GGA-PBEsol predicts that the Ba2CN2I2 (010) surface (No. 12) (thickness t = 11.9 Å) has a CBM depth below vacuum of 1.71 eV. rVV10+SOC predicts that a sheet of PuBr3 (Cmcm) (2 layers) (remark: doubtful) has a work function Φ of 5.58 eV. LDA gives Hf2PSe (No. 160) (remark: doubtful: it includes the strain energy of another functional's geometry) a formation energy from the elements of -1.27 eV atom⁻¹. r²SCAN gives the (110) surface of BaPtPdAl2 (Cmme) (6.7 Å film) (remark: doubtful) an electronic density of states near the Fermi level (within about 0.2 eV) of 0.464 states/eV per atom. r2SCAN+SOC gives Nb5In2 (No. 12) an electronic density of states near the Fermi level (within about 0.2 eV) of 0.838 states/eV per atom. r2SCAN+rVV10 gives MoOBr4 (No. 1) a calculated band gap E_g of 0.76 eV. HSE gives Ti3Ru (Cmcm) an electronic density of states near the Fermi level (within about 0.2 eV) of 0.650 states/eV per atom. GGA-PBEsol gives the Nb4MoGe3 (101) surface (No. 140) (thickness t = 9.0 Å) an electronic density of states near the Fermi level (within about 0.2 eV) of 0.561 states/eV per atom. LDA predicts that a neutral Ga vacancy (site 1 of 3) in In2Ga3P3As2 (R3m) (40-atom cell) has a calculated E_LUMO − E_HOMO of 0.000 eV. r2SCAN+rVV10 gives B2 ScIr a volume of 16.4 A^3/atom. Measurements on it find a volume of 16.48 Å³/atom (diffraction). GGA-PBEsol gives a neutral Al-site vacancy (VAl) in Heusler HfCu2Al (No. 225) (32-site supercell, all Δμ = 0 relative to the elemental phases) an energy of formation of 3.08 eV. HSE gives the Sc4Ni5Zn (110) surface (No. 123) (thickness t = 8.8 Å) a calculated band gap E_g of 0.00 eV. PET-OMat-S+D3(BJ) (machine-learned potential) gives a neutral Se-site vacancy (VSe) (site 1 of 6) in HfSnSSe3 (No. 156) (36-site supercell, all Δμ = 0 relative to the elemental phases) an energy of formation of 1.34 eV. BLYP predicts that L21 Ni2CuSb has an electronic density of states near the Fermi level (within about 0.2 eV) of 0.678 states/eV per atom and an avg. Fermi velocity v_F of 4.643 10⁵ m/s. PET-OMat-S (machine-learned potential) gives La at the Ba position (LaBa) (site 1 of 3) in Ba6Ga2O (No. 14) (1/24 substitution) an energy of substitution of -0.17 eV. r²SCAN predicts that the SrAg5Se4 (100) surface (No. 71) (thickness t = 8.4 Å) has a CBM depth below vacuum of 4.15 eV. HSE predicts that Ta at the Lu position (Ta_{Lu}) in scheelite-type LuVO4 (1/4 substitution) (remark: doubtful) has a calculated largest gap near E_F of 1.078 eV. Measurements on undoped LuVO4 (I41/amd) find a band gap of 3.8 eV (single crystal). PET-OMat-S (machine-learned potential) predicts that a neutral H interstitial (H_{i}) in MnCl2Br2 (No. 2) (30-site supercell, all Δμ = 0 relative to the elemental phases) (remark: doubtful: it includes the strain energy of another functional's geometry) has an energy of formation of -0.29 eV. HSE gives a neutral S-on-Te antisite in In2STe2 (Cm) (35-atom cell) a mean radial shift ⟨Δr⟩ of the defect's first neighbours (negative if inward) of -0.139 Å and a maximum host-atom displacement of 0.189 Å. HSE predicts that the RaS2 (010) surface (No. 15) (thickness t = 9.6 Å) (remark: doubtful: it includes the strain energy of another functional's geometry) has a specific surface energy of 0.54 J/m2. r²SCAN predicts that the (110) surface of ScZr5Ru4 (P4/mmm) (9.2 Å film) has an average nearest-neighbour interatomic distance of 2.735 Å, a z_max − z_min of the slab's atomic positions of 7.175 Å and a shortest interatomic distance of 2.628 Å. LDA gives Sb at the Se position (SbSe) (site 2 of 2) in W3Se2Te4 (No. 156) (1/8 substitution) (remark: doubtful: it includes the strain energy of another functional's geometry) an energy of substitution of 1.89 eV. rVV10 gives Zr3Se4Te2 (No. 12) a compression modulus of 31 GPa. r²SCAN gives MgZn2Se2S (No. 8) a calculated band gap E_g of 2.50 eV.